First-principles data

When a neutral Ta interstitial in Na2TaNbO6 in R3 (40-atom cell) is calculated with DFT (PBE), the net spin moment of the cell is 1 μB and the largest spin moment on one atom is 0.389 μB.
When a sheet of In3GaTe2Se2 in Cm (1 layer) is calculated with PBE+D3(BJ), the electron effective mass is 0.18 m_e.
We ran DFT-LDA on the (11-20) surface of InAlP2 in R3m (9.9 Å film) and found that its electron affinity is 4.65 eV.
When orthorhombic InSc2N3 in Immm is calculated with DFT (PBEsol), the lattice constant a is 3.215 Å, the lattice constant b is 4.531 Å, the lattice constant c is 9.563 Å, the density is 5.883 g/cm³, the mean distance to the nearest neighbour is 2.221 Å and the shortest distance between two atoms is 2.199 Å.
We ran r2SCAN meta-GGA on the (101) facet of tetragonal MnSn2 (manganese distannide) in I4/mcm (film thickness 4.1 Å) (remark: doubtful: it includes the strain energy of another functional's geometry) and found that its surface energy is 0.59 J/m2.
When MnP-type platinum monosilicide is calculated with PET-OMat-S (machine-learned potential), the volume is 15.3 Å³/atom. Experiment gives it a volume of 14.79 Å³/atom (diffraction).
We ran DFT (PBEsol) on cubic BaSrTi2O6 (BST 50/50) in Fm-3m and found that its mean electronic relative permittivity is 6.561, its long-wavelength refractive index (mean over directions) is 2.562 and its birefringence (extraordinary less ordinary index) is 0.000. In the lab, Ba0.5Sr0.5TiO3 (alloy, Pm-3m) shows an electronic permittivity of 5.37 (298 K, square of refractive index, film deposited at 0% OMR, refractive index squared) and a refractive index of 2.37 (film, at 600 nm, 298 K).
We ran DFT-LDA on the (010) facet of orthorhombic TiNbO4 in Cmmm (film thickness 10.0 Å) and found that its work function is 4.38 eV.
When the (100) surface of Cu3In2AlO6 in C2/m (21.4 Å film) is calculated with DFT-LDA, the ionization potential is 5.94 eV.
When 3R-copper indium oxide is calculated with DFT (PBE), the calculated smallest direct gap is 0.664 eV.
We ran PET-OMat-S (machine-learned potential) on a neutral Sb antisite on the Hf site in tetragonal Hf2GaSb3 in P-4m2 (24-atom supercell, referenced to the pure elements) and found that its formation energy is 3.00 eV.
We ran DFT (PBE) on the neutral N vacancy (next to 4 Hf and 2 Zr) in tetragonal Hf3ZrCN3 in I4mm (32-atom supercell) and found that its mean outward shift of the defect site's first shell of neighbours is 0.059 Å and its largest shift of a host atom is 0.077 Å.
We ran r2SCAN+rVV10 on Ge4SSe7 in C2 and found that its calculated widest gap near the Fermi level is 2.039 eV and its calculated gap between filled and empty levels is 2.039 eV.
We ran DFT (PBEsol) on an As substitutional on Si in cubic CoNi3Si8 in Pm-3m (with 6.25% arsenic) and found that its density of states within about 0.4 eV of the Fermi level is 0.241 states/eV per atom.
We ran DFT (PBEsol) on tetragonal WMoGe2Si2 in P4mm (remark: doubtful: it includes the strain energy of another functional's geometry) and found that its formation energy is -0.30 eV/atom.
When the (11-20) facet of rhombohedral Mg2HgZnTe4 in R3m (film thickness 9.1 Å) is calculated with RPBE, the electron affinity is 3.48 eV.